tetragonal ordered Ba0.5Ca0.5AgTeF (P4mm, #99) by DFT-HSE06 -> calculated lowest direct bandgap 2.203 eV
tetragonal RbNaSe (P4/nmm, #129) by DFT-r2SCAN -> calculated lowest direct bandgap 2.651 eV
rhombohedral ordered Ge0.625Si0.375 (R3m, #160), +2.4% uniaxial strain along [11-20] by HSEsol -> calculated lowest direct bandgap 1.050 eV, strain energy 5.845 meV per atom, axial stress under uniaxial loading (tensile positive) 3.614 GPa
Ga4BAs5 (I-4m2), +2% uniaxial strain along [100] by DFT-PBEsol -> calculated lowest direct bandgap 0.303 eV
rhombohedral ordered Cd0.8Hg0.2Te (R3m, #160), +1.5% shear strain between [11-20] and [0001] by DFT-PBEsol -> calculated lowest direct bandgap 0.188 eV; vs experimental value: unstrained Cd0.8Hg0.2Te (alloy, F-43m): band gap = 1.05 eV (300 K, optical transmission)
rhombohedral BeZn3Se4 (R3m, #160) by r2SCAN+rVV10 -> calculated lowest direct bandgap 2.303 eV
Cu2SbNS8 (C2) by r2SCAN+D3(BJ) -> calculated lowest direct bandgap 0.995 eV
tetragonal Cs5AuO2Se (P4/mmm, #123) by DFT-r2SCAN -> calculated lowest direct bandgap 1.508 eV
orthorhombic BaAu2GeSe4 (I222, #23), on the lattice of BaAu2SiSe4 by MS-PBEl -> calculated lowest direct bandgap 0.772 eV
tetragonal ordered Hf0.25Zr0.5Ti0.25O2 (I-42m, #121) by r2SCAN+D3(BJ) -> calculated lowest direct bandgap 4.072 eV
Be2CdZn3Te6 (P3m1) by DFT-r2SCAN -> calculated lowest direct bandgap 1.829 eV
orthorhombic Ca2ZnO3 (Immm, #71) by r2SCAN0 -> calculated lowest direct bandgap 3.706 eV